Computed values

Task: estimate the DFT (LDA) result for A15 Zr3Sn.
Answer: density of states within about 0.2 eV of the Fermi level 1.396 states/eV per atom

Task: estimate the DFT (r2SCAN) result for Ga2NAs (R3m) ((0001) plane strained biaxially by +0.8%).
Answer: volume 17.0 Å³ per atom

Q: What does DFT (r2SCAN) give for Sc3HfN4 (Cmmm) (-1% axial strain in the [001] direction)?
A: The density of states within about 0.2 eV of the Fermi level is 0.137 states/eV per atom, the energy relative to the unstrained cell is 1.609 meV/atom and the uniaxial stress, positive in tension is -4.392 GPa.

Q: What does r2SCAN+SOC give for BaSrHfS4 (Cmmm) (remark: doubtful)?
A: The mean electron mass is 0.27 electron masses.

Task: estimate the mBJ result for PbGeTeO6 (P-6c2) (fixed BaGeTeO6 cell).
Answer: mean electron mass 0.47 electron masses

Task: estimate the hybrid DFT (HSE06) result for rock-salt SrO (Fm-3m).
Answer: lattice constant a 5.166 Å, density 4.992 g/cm³, mean distance to the nearest neighbour 2.583 Å and shortest distance from Sr to another atom 2.583 Å
Experiment gives it a = 5.156 Å (cubic) and a density of 4.9 g/cm³.

Q: What does SOGGA give for HfFeRhIn (P42/mmc)?
A: The density of states within about 0.4 eV of the Fermi level is 0.595 states/eV per atom.

Task: estimate the hybrid DFT (HSE06) result for Li3TaSSe3 (R3m).
Answer: energy of formation -1.20 eV per atom

Task: estimate the AM05 result for CaLa3Te4 (Cmmm) (fixed SrLa3Te4 cell).
Answer: calculated band gap 0.00 eV

Q: What does DFT (r2SCAN) give for Mg4SeSTe2 (Ama2)?
A: The volume is 28.7 Å³ per atom.

Task: estimate the MACE-MPA-0 (machine-learned potential) result for Pt3In7 (Im-3m).
Answer: energy of formation -0.42 eV per atom

Task: estimate the DFT-PBEsol result for Lu2W2C3 (C2/m).
Answer: density of states within about 0.2 eV of the Fermi level 0.291 states/eV per atom

Task: estimate the DFT-PBEsol result for CrRh4NiGa2 (P4/mmm).
Answer: volume 13.0 Å³ per atom

Q: What does vdW-DF-C09 give for Hf5ZrAlAs2 (Amm2)?
A: The calculated band gap is 0.00 eV.

Q: What does r2SCAN+D3(BJ) give for Hf2ZrNbS8 (P3m1) (at 2 GPa)?
A: The change in volume is -4.690 %.

Q: What does r2SCAN+rVV10 give for L11 PtCu (-1% axial strain in the [11-20] direction)?
A: The density of states within about 0.2 eV of the Fermi level is 0.388 states/eV per atom and the mean Fermi velocity is 8.086 10⁵ m/s.

Task: estimate the DFT (r2SCAN) result for Hf6MoCo5 (Immm) (on the lattice of Ti6MoCo5).
Answer: mean distance to the nearest neighbour 2.580 Å and mean distance from the Hf site to its 14 nearest neighbours 2.784 Å

Task: estimate the hybrid DFT (HSE06) result for Fe2NiAlC (P4/mmm) (remark: doubtful).
Answer: energy of formation -0.01 eV per atom

Q: What does HSE06+D3 give for methane (I-43m) (at 1 GPa)?
A: The calculated band gap is 9.70 eV.

Task: estimate the rev-vdW-DF2 result for NbW3SSe7 (P3m1).
Answer: density of states within about 0.4 eV of the Fermi level 0.249 states/eV per atom

Q: What does hybrid DFT (HSE06) give for VMo5Ge2 (P-4m2)?
A: The calculated band gap is 0.00 eV.

Q: What does PET-OMat-S (machine-learned potential) give for Ti2MnIr2PdSn2 (P-4m2)?
A: The volume is 15.8 Å³ per atom.

Task: estimate the r2SCAN+D3(BJ) result for MgIrF6 (R-3).
Answer: volume 12.2 Å³ per atom

Task: estimate the r2SCAN+D3(BJ) result for C8H8Cl4 (P21/c).
Answer: volume 12.0 Å³ per atom

Task: estimate the r2SCAN+D3(BJ) result for C34H28N4 (C2/m) (at 6 GPa).
Answer: volume 7.6 Å³ per atom
Measurements on C34H28N4 (C2/m) at ambient pressure find a volume of 10.25 Å³/atom (296 K, diffraction).

Task: estimate the DFT (r2SCAN) result for germanium (P43212) ((100) plane strained biaxially by -1.5%).
Answer: onset of strong absorption (10 per μm) 1.400 eV, reflectance at 589 nm 58.99 %, refractive index at 589 nm 6.361, extinction coefficient at 589 nm 2.804, refractive index at 193 nm 0.906 and extinction coefficient at 193 nm 2.544
As measured, unstrained Ge (diamond, Fd-3m) has a refractive index of 4 (300 K).

Task: estimate the HSE06+D3 result for carbon bisulfide (Cmce) (at 4 GPa) (remark: without LO-TO splitting).
Answer: top optical phonon 1602 cm⁻¹
Experiment gives CS2 (Cmce) at ambient pressure a highest zone-centre phonon of 1530 cm⁻¹ (ATR infrared).

Task: estimate the DFT-PBEsol result for Ba2UZnO6 (Fm-3m) ((001) plane strained biaxially by +4.5%).
Answer: energy relative to the unstrained cell 24.55 meV/atom and mean in-plane stress, positive in tension 5.413 GPa

Task: estimate the DD-RSH-CAM result for In3Al2PSb4 (Cm) (strained +4.5% in shear between [010] and [001]).
Answer: calculated smallest direct gap 0.734 eV

Q: What does DFT-PBEsol give for Co2SbPO6 (Cmcm) (remark: not the ground state)?
A: The net moment is 0.60 μB per atom.

Task: estimate the DFT (r2SCAN) result for Lu3AlO6 (Cmc21) ((100) plane strained biaxially by +2.4%).
Answer: energy relative to the unstrained cell 13.90 meV/atom and mean in-plane stress, positive in tension 7.924 GPa

Q: What does DFT-PBEsol give for Tl2CdGeO4 (I-4)?
A: The volume is 17.1 Å³ per atom.